Calculated properties

- tetragonal Cs2RuClBr5 in I4mm: HSE12s atomic volume 35.6 Å³ per atom
- rock-salt SrO, uniaxial strain ∥ [111]: -1.6%: r²SCAN+D4 atomic volume 16.9 Å³ per atom [experiment: unstrained SrO (Fm-3m): volume 17.19 Å³/atom (298 K, diffraction)]
- tetragonal SrNi2Si2 in I4/mmm, biaxially strained by -3.6% in the (001) plane: DFT (r2SCAN) atomic volume 16.4 Å³ per atom
- monoclinic Mg5NiO6 in C2/m: DFT (PBEsol) atomic volume 9.3 Å³ per atom
- rhombohedral SrAg2PbCl6 in R-3, uniaxial strain ∥ [1-100]: +1.5%: DFT (r2SCAN) atomic volume 29.4 Å³ per atom
- cubic Sc4Sb3Se in Pm-3m: hybrid DFT (HSE06) atomic volume 24.1 Å³ per atom
- tetragonal SrZn2GaGe in I4mm: hybrid DFT (HSE06) atomic volume 20.5 Å³ per atom
- cotunnite HfO2, biaxially strained by +1.2% in the (001) plane: DFT (PBEsol) atomic volume 9.9 Å³ per atom [experiment: unstrained HfO2 (P21/c): volume 11.53 Å³/atom (diffraction)]
- monoclinic BaSrH3Br in C2/m: DFT (PBEsol) atomic volume 19.0 Å³ per atom
- tetragonal YNi2GeP in I4mm: DFT (r2SCAN) atomic volume 14.9 Å³ per atom
- trigonal GaNH2 in P3m1: SevenNet-0+D3(BJ) (machine-learned potential) atomic volume 10.3 Å³ per atom
- RaBe2P2 in I4/mmm: hybrid DFT (HSE06) atomic volume 18.6 Å³ per atom
- trigonal BaCa2As2 in P-3m1: DFT (r2SCAN) atomic volume 33.0 Å³ per atom
- monoclinic HfZr2Ti3Al6 in C2/m: PET-OMat-S (machine-learned potential) atomic volume 17.7 Å³ per atom
- tetragonal TiMo3 in P4/nmm: DFT (r2SCAN) atomic volume 15.7 Å³ per atom
- tetragonal K4IClBr2 in I-4: PET-OMat-S (machine-learned potential) atomic volume 52.3 Å³ per atom
- monoclinic Ag2Au2SnPbO4 in C2: DFT (PBEsol) atomic volume 16.7 Å³ per atom
- monoclinic ordered Mo0.75W0.25O3 in Cm: hybrid DFT (HSE06) atomic volume 14.0 Å³ per atom
- ScAgGa2 in Fm-3m: DFT (PBEsol) atomic volume 17.1 Å³ per atom
- rhombohedral ordered Sr0.5Ca0.5O in R-3m: rigid-ion Morse (force field) atomic volume 15.2 Å³ per atom
- trigonal Li2H6PtO6 in P-3, biaxially strained by -2.25% in the (0001) plane: HSE06+D3 atomic volume 7.0 Å³ per atom
- tetragonal NaAgHgSiTe4 in I-4: PET-OMat-S (machine-learned potential) atomic volume 34.3 Å³ per atom
- trigonal CsK2ScP2O8 in P-3m1, uniaxial strain ∥ [11-20]: +2.4%: HSEsol atomic volume 14.5 Å³ per atom [experiment: unstrained CsK2ScP2O8 (P-3m1): volume 14.72 Å³/atom (293 K, diffraction)]
- tetragonal TaTiSi in I4/mmm: DFT (PBEsol) atomic volume 15.3 Å³ per atom
- orthorhombic InSbS3 in Cmc21, uniaxial strain ∥ [010]: -1.2%: rVV10 atomic volume 24.5 Å³ per atom
- rhombohedral ordered LaIn0.75Ga0.25 in R-3m: PET-OMAD-S (machine-learned potential) atomic volume 28.3 Å³ per atom
- HgO in P3221, +1.6% uniaxial strain along [0001]: r²SCAN+D3(BJ) atomic volume 16.4 Å³ per atom [experiment: unstrained HgO (Imm2): volume 16.13 Å³/atom (diffraction)]
- VCu in Pm-3m: hybrid DFT (HSE06) atomic volume 12.7 Å³ per atom
- BeAu2 in I4/mmm: LAK atomic volume 15.3 Å³ per atom
- orthorhombic VMo3 in Immm: vdW-DF3-opt2 atomic volume 14.9 Å³ per atom
- monoclinic Lu2TaBiO8 in C2: r²SCAN+rVV10 atomic volume 12.1 Å³ per atom
- tetragonal Ru5RhAl6 in P4/mmm: DFT (PBEsol) atomic volume 13.2 Å³ per atom